Calculations on LuO2 [P-1] with PET-MAD-S 1.6 (machine-learned potential) yield a volume of 12.4 Å³/atom.

With DFT-r2SCAN, we obtain for HgMg3Se3Te [P3m1] (-1.2% biaxial strain in the (11-20) plane) an energy relative to the unstrained cell of 1.620 meV/atom and a mean in-plane stress, positive in tension of -0.742 GPa.

With DFT-r2SCAN, we obtain for Pb3Sn2S3Se2 [R3m] a volume of 26.9 Å³/atom.

Calculations on ordered PbS0.6Se0.4 [Immm] with MACE-MPA-0 (machine-learned potential) yield a formation energy of -0.55 eV/atom.

With DFT-HSE06, we obtain for Rh3Ga [Pm-3m] a lowest optical phonon at the zone centre (negative if imaginary) of 148.5 cm⁻¹.

Calculations on MgZn2O3 [I4/mmm] (at 1.5 GPa) with DFT-r2SCAN yield a change in volume of -0.797 %.

Calculations on Mg5ZnO6 [P2/m] with DFT-r2SCAN yield a volume of 9.3 Å³/atom.

Calculations on BaZrSi2O7 [C2] with DFT-PBEsol yield a lowest optical phonon at the zone centre (negative if imaginary) of 39.46 cm⁻¹, a mean electronic relative permittivity of 3.564 and a long-wavelength refractive index (mean over directions) of 1.888.

Calculations on RbCa4P2As [P4/mmm] with PET-OMat-S (machine-learned potential) (remark: doubtful: the cell is unstable against strain in DFT) yield an elastic constant C11 of 57.67 GPa, an elastic constant C12 of 9.16 GPa, an elastic constant C13 of 3.34 GPa, an elastic constant C33 of 24.22 GPa and an elastic constant C44 of -5.10 GPa.

With PET-OMat-S (machine-learned potential), we obtain for AuAlSeS [P-1] a transverse speed of sound in a polycrystal of 2.147 km/s and an elastic Debye temperature of 258.6 K.

Calculations on NaCuS [P63/mmc] with DFT-PBEsol yield a hole mass (harmonic mean over directions) of 0.170 m_e, a shear modulus (Hill average) of 27.82 GPa, a Young's modulus (Hill average) of 70.90 GPa, an elastic constant C11 of 151.3 GPa and an elastic constant C12 of 70.37 GPa.

Calculations on ordered Mg0.25Zn0.75Se [P-43m] with DFT-PBEsol yield a volume of 23.3 Å³/atom.

Calculations on ScGe2SbSe5 [P3m1] with optPBE-vdW yield a formation energy of -0.63 eV/atom.

Calculations on TaVIr2O8 [Immm] (+0.5% biaxial strain in the (001) plane) with HISS yield a calculated band gap of 0.00 eV.

Calculations on ordered CdCuAs0.75P0.25 [I4mm] with DFT-HSE06 yield a calculated band gap of 0.00 eV.

Calculations on Hf2PtS5Se [P3m1] with HSE06+D3(BJ) yield a lowest optical phonon at the zone centre (negative if imaginary) of 27.08 cm⁻¹.

With DFT-PBEsol, we obtain for ZrIrBi [F-43m] a formation energy of -0.67 eV/atom.

Calculations on Y2Si2O7 [Fd-3m] with DFT-r2SCAN yield a volume of 10.1 Å³/atom. As measured, Y2Si2O7 (C2/m) has a volume of 12.92 Å³/atom (280 K, diffraction).

With HSE06+D3(BJ), we obtain for BiPTe2IBr [Pm] a calculated band gap of 0.84 eV.

With PBEsol+DMFT, we obtain for TiCoGe [P-6m2] a largest lasting moment of a d shell in the paramagnet of 0.283 μB, a largest instantaneous moment of a d shell of 1.630 μB and a mass enhancement of the quasiparticles of 1.445.

Calculations on AsPO4 [Cmcm] with DFT-PBEsol yield a mean electron effective mass of 1.15 m_e.

Calculations on Zr6AuSn [Pm-3] with DFT-HSE06 yield a density of states within about 0.4 eV of the Fermi level of 0.609 states/eV per atom.

Calculations on KNaSn2Bi2 [P4mm] with DFT-r2SCAN yield a density of 5.279 g/cm³, a mean distance to the nearest neighbour of 3.263 Å, a lattice constant a of 5.563 Å, a lattice constant c of 7.292 Å and a mean distance from the Sn site to its 4 nearest neighbours of 3.145 Å.

With DFT-r2SCAN, we obtain for PbCd2SeTe2 [Cm] (-0.75% uniaxial strain along [010]) a lowest optical phonon at the zone centre (negative if imaginary) of 22.33 cm⁻¹, a mean electronic relative permittivity of 7.471 and a long-wavelength refractive index (mean over directions) of 2.733.

With OFR2, we obtain for MgScAlO4 [Imma] a formation energy of -3.16 eV/atom.

With optB88-vdW, we obtain for Ba2ZrPdO6 [Fm-3m] a calculated smallest direct gap of 0.958 eV.

With DFT-PBEsol, we obtain for TaV2MoSe6 [R3] (at 5 GPa) a net magnetic moment of 0.12 μB/atom.

Calculations on Cs4Cu3Ag [Pmm2] with DFT-r2SCAN (remark: without LO-TO splitting) yield a highest zone-center phonon frequency of 209 cm-1.

Calculations on Nb2CP2 [C2/m] with DFT (LDA) yield a volume of 13.3 Å³/atom.

Calculations on Ni3Sn-type MoRh3 with DFT-PBEsol yield a density of states within about 0.2 eV of the Fermi level of 0.801 states/eV per atom.

With DFT-PBEsol, we obtain for MgCd2Se2Te [Imm2] a lowest optical phonon at the zone centre (negative if imaginary) of 41.72 cm⁻¹.

With PET-OMat-S (machine-learned potential), we obtain for Al6P2AsSb3 [P3m1] (remark: without LO-TO splitting) a highest zone-center phonon frequency of 418 cm-1.